Calculated properties

Q: What does r²SCAN give for MnPt3Ni4 [P4/mmm] (remark: not the ground state; doubtful)?
A: The shear modulus (Hill average) is 87.20 GPa, the Young's modulus (Hill average) is 229.6 GPa, the elastic constant C11 is 355.9 GPa, the elastic constant C12 is 110.3 GPa, the elastic constant C13 is 180.9 GPa and the elastic constant C33 is 234.4 GPa.

Task: estimate the PET-OMAD-S (machine-learned potential) result for Cd2Pb3S3Se2 [Imm2].
Answer: volume 32 Å³/atom

Q: What does PBEsol+DMFT give for CuWS4 [P2/c] (under 2 GPa)?
A: The largest lasting moment of a d shell in the paramagnet is 0.025 μB, the largest instantaneous moment of a d shell is 0.501 μB and the mass enhancement of the quasiparticles is 1.009.

Q: What does HSE06+D3(BJ) give for Zr2TiS2Se4 [P3m1]?
A: The calculated band gap is 0.5 eV.

Task: estimate the PBEsol result for MgCd2Zn2O5 [I-4m2].
Answer: electron effective mass 0.10 m_e

Q: What does HSE06 give for Ti3Sn [Cmcm] (under 12 GPa)?
A: The density of states within about 0.2 eV of the Fermi level is 0.546 states/eV per atom.

Task: estimate the SevenNet-l3i5 (machine-learned potential) result for La2Y4Li5Au [I4/mmm].
Answer: volume 26 Å³/atom

Task: estimate the PBEsol result for WPd6Ga [P4/mmm] ((100)-plane biaxial strain: +2%, cell clamped out of plane).
Answer: density of states within about 0.2 eV of the Fermi level 0.726 states/eV per atom, energy relative to the unstrained cell 15.15 meV/atom and mean in-plane stress, positive in tension 8.302 GPa

Task: estimate the PBEsol result for NbW2Re4 [I4mm].
Answer: volume 15 Å³/atom

Q: What does AM05 give for YZn2Ga2 [I4/mmm] (remark: doubtful: it includes the strain energy of another functional's geometry)?
A: The formation energy is -0.4 eV/atom.

Task: estimate the r²SCAN0 result for MgCd3Hg2Te6 [C2].
Answer: calculated smallest direct gap 2.028 eV

Experiment gives unstrained As2S2Se (amorphous) an optical gap of 2.1 eV.
Task: estimate the HSE06+D3 result for As2S2Se [R3m] ((0001)-plane biaxial strain: +1%, cell clamped out of plane).
Answer: calculated band gap 1.1 eV

Experimentally, Y2Si2O7 (P21/m) has a volume of 12.79 Å³/atom (diffraction).
Task: estimate the PET-OMat-S+D3(BJ) (machine-learned potential) result for y-Y2Si2O7.
Answer: volume 13 Å³/atom

Task: estimate the PBEsol+DMFT result for YFeTl5 [I4/mmm].
Answer: largest lasting moment of a d shell in the paramagnet 1.875 μB, largest instantaneous moment of a d shell 2.345 μB and mass enhancement of the quasiparticles 3.044

Q: What does r²SCAN give for BaMgIn3 [I-4m2] (at 3 GPa)?
A: The density of states within about 0.2 eV of the Fermi level is 0.292 states/eV per atom.

Q: What does PBEsol give for NbRu2Fe [P4/mmm] (remark: without LO-TO splitting)?
A: The highest zone-center phonon is 244 cm-1.